Simulation summary

## O6Ra2TeZn in Fm-3m
LDA results
remark: without LO-TO splitting
top zone-centre optical mode: 655 cm-1

## AsGaInSb in P3m1, +1.5% biaxial strain in the (11-20) plane
LDA results
atomic volume: 28.4 A^3/atom

## Cd3HgTe4 (cadmium mercury telluride) in R3m, +1.5% uniaxial strain along [1-100]
HSE06 results
calculated min. direct gap: 0.856 eV
E_strain: 1.053 meV per atom
uniaxial stress σ (positive in tension): 0.642 GPa
experiment: Cd0.75Hg0.25Te (alloy, F-43m): optical gap = 1.15 eV (film, electrodeposited as x = 0.72, annealed at 300 C with Hg loss, optical absorption)

## Cd4S2SeTe in Cm
Stillinger-Weber (force field) results
Debye temperature derived from elastic moduli: 262.5 K

## AgZnInSeS2 in P1
PBEsol results
remark: doubtful: it relaxed to a cell whose proportions differ from the given one's by over 8%
atomic volume: 23.2 A^3/atom

## La2PoSSe in Cm
HSE06 results
calculated band gap Eg: 2.26 eV

## SSe4Zn5 in R3m, +2.4% biaxial strain in the (11-20) plane, other dimensions held
PBEsol results
remark: doubtful
average electronic part of the relative permittivity: 7.301
mean long-wavelength refractive index: 2.702

## Sc2TiPtN (scandium titanium platinum nitride) in P4/mmm
LDA results
mean density of states in a window of roughly ±0.2 eV centred on EF: 0.890 states/eV per atom

## TaAu intermetallic in Pmmn
vdW-DF-cx results
atomic volume: 17.3 A^3/atom

## BrCl3Sn in Pmn2_1
r2SCAN+D3(BJ) results
atomic volume: 32.9 A^3/atom

## NiCuIn4 intermetallic in P4/mmm, at 1.5 GPa
TM results
mean density of states in a window of roughly ±0.2 eV centred on EF: 0.340 states/eV per atom

## Ba2AgAs (barium silver arsenide) in R-3m
PBEsol results
ΔEf: -0.64 eV/atom

## Ta5Cr intermetallic in P4/mmm
PBEsol results
mean density of states in a window of roughly ±0.2 eV centred on EF: 1.214 states/eV per atom
Voigt–Reuss–Hill shear modulus: 50.09 GPa
VRH-averaged elastic modulus E: 139.3 GPa
elastic tensor component C11: 313.5 GPa
elastic tensor component C12: 162.3 GPa
elastic tensor component C13: 168.6 GPa

## GeSe2 in P3_121
PBEsol results
atomic volume: 26.1 A^3/atom

## BaY2O4 (barium yttrium oxide) in Fd-3m
HSE06+BSE results
RI at 589 nm (incl. excitons): 2.028

## CuNi3 intermetallic in Fmmm
PBEsol results
net spin moment: 0.37 Bohr magnetons per atom

## BiRhCl6 (bismuth rhodium chloride) in C2
HSE06+D3(BJ) results
ΔEf: -0.98 eV/atom

## LiK2BiCl6 (lithium potassium bismuth chloride) in R3
HSE06 results
calculated min. direct gap: 4.948 eV

## alpha-V2O5 in Pmmn, +4.5% uniaxial strain along [010]
PBEsol results
atomic volume: 12.5 A^3/atom
experiment: unstrained V2O5 (Pmmn): volume = 12.65 Å³/atom (diffraction)

## Pb3ZnSnTe5 (lead zinc tin telluride) in R3m
PBEsol results
remark: without LO-TO splitting
top zone-centre optical mode: 134 cm-1

## AsIn4PSb2 in Cm, +3.6% shear strain between [010] and [100]
r²SCAN results
average nearest-neighbor distance ⟨dNN⟩: 2.650 angstrom
minimum first-shell coordination distance d_min of P: 2.572 angstrom
first-shell P bond distance (max.): 2.632 angstrom

## MgScAu2 in P4/mmm
SOGGA results
ωp ∥ c: 6.854 eV
(ρλ)_avg over directions: 9.472 10⁻¹⁶ Ω m²
in-plane ρ0 × λ (⊥ c): 10.48 10⁻¹⁶ Ω m²
ρ × λ parallel to the c axis: 7.942 10⁻¹⁶ Ω m²
energy difference ΔE with respect to the Fm-3m phase: 30.79 meV per atom
Poisson's ratio (Voigt–Reuss–Hill average): 0.336

## famatinite Cu3S4Sb in I-42m
HSE06 results
remark: doubtful: it includes the strain energy of another functional's geometry
ΔEf: -0.32 eV/atom
experiment: formation enthalpy = -248 kJ/mol (powder, 298 K, EMF)

## CsZnBiF6 (cesium zinc bismuth fluoride) in P312, -1% biaxial strain in the (10-10) plane
evGW0@PBEsol results
calculated band gap Eg: 7.76 eV